| Crystal | Symmetry | Case | Theory | Remark | Result | observed |
|---|---|---|---|---|---|---|
| CuZn₆Zr₂ | P6/mmm | - | PBEsol | - | electronic DOS in a window of about ±0.2 eV centered on the Fermi energy 0.430 states/eV per atom; shear modulus (VRH average) 45.03 GPa; polycrystalline Young's modulus (Hill) 118.6 GPa; elastic modulus C11 197.4 GPa; elastic modulus C12 76.39 GPa; elastic modulus C13 76.60 GPa | - |
| Sn₃Te₈Zr | R3̄m | - | r2SCAN+D3(BJ) | - | mean atomic volume 32.1 Å³ per atom | - |
| CuSbSn₂ | R3̄m | - | PET-OMat-S (machine-learned potential) | - | bulk modulus B 56 GPa | - |
| GeO₆PbTe | P312 | - | SevenNet-0 (machine-learned potential) | - | bulk modulus B 95 GPa | - |
| Na4Be4AsP3 | I4mm | - | AM05 | doubtful: it includes the strain energy of another functional's geometry | formation enthalpy -0.40 eV atom⁻¹ | - |
| Cu₃PbSn₂ | R32 | - | PET-OMat-S (machine-learned potential) | - | elastic modulus C44 34.13 GPa; ν (Hill average) 0.316; polycrystalline longitudinal sound velocity 3.428 km s⁻¹; v_t (polycrystal) 1.778 km s⁻¹; Debye temperature from elastic constants 217.6 K | - |
| PbVO2H | P4/mmm | on the lattice of BaVO2H | BLYP | - | electronic DOS in a window of about ±0.2 eV centered on the Fermi energy 0.527 states/eV per atom; spin polarization P close to the Fermi level 85.33 %; maximum atom-resolved spin moment 1.780 μ_B | - |
| SSe₅Sn₃ | R3 | - | HSE06+D3(BJ) | - | formation enthalpy -0.47 eV atom⁻¹ | - |
| C₄MoTa₂Zr | Pmmm | - | r2SCAN | - | formation enthalpy -0.63 eV atom⁻¹ | - |
| ordered Nb₂In₀.₅Ga₀.₅C | P6̄m2 | - | HISS | - | calculated bandgap 0.00 eV | - |
| ordered Cd₀.₅Hg₀.₂₅Zn₀.₂₅S₀.₂₅Te₀.₇₅ | Amm2 | - | r2SCAN | - | formation enthalpy -0.47 eV atom⁻¹ | - |
| AlN₆W₅ | P3m1 | - | AM05 | - | electronic DOS in a window of about ±0.4 eV centered on the Fermi energy 0.558 states/eV per atom | - |
| CuMn₄Zr | F4̄3m | - | SevenNet-l3i5 (machine-learned potential) | - | formation enthalpy 0.00 eV atom⁻¹ | - |
| As₂LuP | Pm | same cell size and shape as LaAs₂P | TASK | - | calculated bandgap 0.00 eV | - |
| AuCu₂ | Immm | same cell size and shape as Pd₂Au | HSE06 | - | calculated bandgap 0.00 eV | - |
| 1T-HfSe₂ | - | - | r2SCAN0 | - | calculated lowest direct band-gap energy E_dir 3.159 eV | smallest direct gap 2.02 eV (1T, reflectivity) |